## Ca4Tl4S4BrCl3 (R3m)
rev-vdW-DF2 results
atomic volume: 28 Å3/atom

## CsKSnF6 (P3m1)
GW (G0W0@PBE) results
theoretical Eg: 9.3 eV

## Zr4CoNi (I422), (100) surface, 6.3 Å film
v2-sregTM results
near-Fermi-level density of states (DOS, window half-width ≈ 0.2 eV): 1.350 states/eV per atom

## Fr3LuF6 (I4/m), neutral F vacancy defect (4-fold site), 30-atom supercell, referenced to the pure elements
DFT-r2SCAN results
formation energy: 6.5 eV

## fluorite-type PtSn2, Mn substituting for Sn, 1 in every 16 substituted
DFT-r2SCAN results
near-Fermi-level density of states (DOS, window half-width ≈ 0.4 eV): 0.298 states/eV per atom
spin polarisation of the electronic states near the Fermi level: 2.39 %
total spin magnetic moment of the cell: 4.565 μ_B
maximum local spin moment: 4.277 μ_B

## As3PSe6 (Cm)
rev-vdW-DF2 results
atomic volume: 24 Å3/atom

## ordered LaIn0.5Ga0.5 (Fm-3m)
DFT-r2SCAN results
formation enthalpy: -0.6 eV/atom

## InVSe2 (P-6m2)
PET-OMAD-S (machine-learned potential) results
C44: 2.61 GPa
polycrystalline Poisson's ratio ν (Hill average): 0.381
longitudinal acoustic velocity (polycrystalline average): 3.395 km/s
polycrystalline transverse sound velocity: 1.490 km/s
Debye characteristic temperature from elastic data: 182.1 K

## SrCuSb (P63/mmc)
PET-OMat-S (machine-learned potential) results
arithmetic mean of the Voigt and Reuss shear moduli: 31.49 GPa
Hill-averaged Young's modulus: 77.20 GPa
polycrystalline Poisson's ratio ν (Hill average): 0.226
longitudinal acoustic velocity (polycrystalline average): 3.941 km/s
polycrystalline transverse sound velocity: 2.345 km/s
Debye characteristic temperature from elastic data: 259.7 K
expt.: shear modulus 35 GPa (polycrystal, 99% dense, 295 K, sing-around ultrasonics), Young's modulus 85 GPa (polycrystal, 99% dense, 295 K, sing-around ultrasonics), longitudinal speed of sound 4.237 km/s (polycrystal, 295 K, ultrasonic pulse), transverse speed of sound 2.5 km/s (polycrystal, 295 K, ultrasonic pulse), Debye temperature 279 K (polycrystal, from elastic constants, from room-temperature ultrasonic sound velocities)

## ordered RuAs1.5P0.5 (Pm), Re substituting for Ru (next to 5 As and 1 P), 1 in every 8 substituted
DFT-HSE06 results
remark: doubtful
theoretical widest DOS gap near the Fermi level EF: 0.279 eV

## PdPt3Cu4 (Im-3m)
DFT-PBEsol results
remark: doubtful: the average over energy may be far from the value at the Fermi level itself, and can even change the other way
near-Fermi-level density of states (DOS, window half-width ≈ 0.4 eV): 1.174 states/eV per atom

## LuScS2Br2, two-dimensional (2D) nanosheet
BEEF-vdW results
remark: doubtful
CBM depth below vacuum: 4.7 eV

## Ti3RuPd4 (P4/mmm)
DFT-PBEsol results
remark: without LO-TO splitting
highest-frequency Γ mode without LO–TO splitting: 303 1/cm

## La2Rh4Ge3Si (P-4m2), neutral Ge-on-Si antisite, 40-atom cell, from the pure elements
vdW-DF3-opt2 results
remark: doubtful: it includes the strain energy of another functional's geometry
formation energy: 0.2 eV

## Au7AgIn6Sn2 (Pmm2), Zn substituting for Sn (next to 2 Ag and 5 Au), 1 in 4
DFT-r2SCAN results
near-Fermi-level density of states (DOS, window half-width ≈ 0.4 eV): 0.301 states/eV per atom

## Hf6Co4Cu5Au (Amm2)
DFT-HSE06 results
remark: doubtful: it includes the strain energy of another functional's geometry
formation enthalpy: -0.1 eV/atom

## In6P4AsSb (P3m1), neutral In vacancy defect (site 1 of 6), 36-site supercell
HSE12 results
remark: doubtful: the moment doesn't fit the electron count, so bands are partly filled on this k-mesh
theoretical highest occupied to lowest unoccupied eigenvalue gap: 0.000 eV
total spin magnetic moment of the cell: 2 μ_B
maximum local spin moment: 0.436 μ_B

## ordered Mg0.5Cd0.5S (P-4m2)
DFT-r2SCAN results
lattice parameter a: 4.086 Å
length of lattice vector c: 5.743 Å

## SrAu2Zn2 (I4/mmm)
DFT (LDA) results
near-Fermi-level density of states (DOS, window half-width ≈ 0.4 eV): 0.405 states/eV per atom

## Sc12TiAl3 (P4/mmm), neutral Al interstitial, 32-atom cell
DFT-r2SCAN results
near-Fermi-level density of states (DOS, window half-width ≈ 0.4 eV): 1.186 states/eV per atom

## PdNi2InSb (P3m1)
DFT-PBEsol results
atomic volume: 16 Å3/atom

## GaBi3 (Pm-3m)
DFT-HSE06 results
near-Fermi-level density of states (DOS, window half-width ≈ 0.4 eV): 0.438 states/eV per atom

## Ca3La2 (R-3m), neutral La vacancy defect, supercell of 35 atoms, under calcium-rich conditions
DFT-HSE06 results
remark: doubtful: it includes the strain energy of another functional's geometry
formation energy: 1.9 eV

## IrNi5Zn6 (Cmmm)
HSE12s results
near-Fermi-level density of states (DOS, window half-width ≈ 0.4 eV): 0.257 states/eV per atom